GGA-PBEsol run on monoclinic Bi4Ca4O8IBr3 (Cm, monoclinic), -1.5% biaxial strain in the (010) plane finished: theoretical smallest direct gap = 3.167 eV
WC run on tetragonal tin silicide (SnSi7) (P-4m2, tetragonal), on the lattice of GeSi7 (remark: doubtful: the gap is so narrow that the bands may be crossed or inverted) finished: theoretical smallest direct gap = 0.157 eV
HSE06+D3 run on tetragonal CO2 (P42/mnm, tetragonal) finished: theoretical smallest direct gap = 8.736 eV, energy relative to the Pnma structure = -4.53 meV/atom
MS2 run on Pb3SnTe4 (C2/m), -0.5% biaxial strain in the (001) plane finished: theoretical smallest direct gap = 0.533 eV
HSE run on Ge2Zn2SeTe3 (P3m1) finished: theoretical smallest direct gap = 0.544 eV
LDA run on monoclinic C7H8S (P21, monoclinic), +1.2% biaxial strain in the (010) plane finished: theoretical smallest direct gap = 3.255 eV
HSE12 run on HfSn4S4Se6 (P3m1) finished: theoretical smallest direct gap = 1.922 eV, median energy of the optical transitions = 5.806 eV
B3PW91 run on monoclinic Zr2Hf2Se7Te (Pm, monoclinic), -1.5% uniaxial strain along [100] finished: theoretical smallest direct gap = 0.921 eV
DD-RSH-CAM run on scheelite-type VLuO4, +1.6% biaxial strain in the (001) plane finished: theoretical smallest direct gap = 5.513 eV; vs experiment: unstrained VLuO4 (I41/amd): band gap = 3.76 eV (optical absorption)
GAM run on tetragonal tin oxide (SnO2) (I-42d, tetragonal) finished: theoretical smallest direct gap = 2.342 eV; vs experiment: SnO2 (P42/mnm): band gap = 3.6 eV (n-type)
HSE run on TiO2 (Pnma) finished: theoretical smallest direct gap = 4.971 eV; vs experiment: TiO2 (anatase, I41/amd): smallest direct gap = 3.5 eV
DD-RSH-CAM run on NaSrRhF6 (P312), +0.8% biaxial strain in the (0001) plane finished: theoretical smallest direct gap = 9.406 eV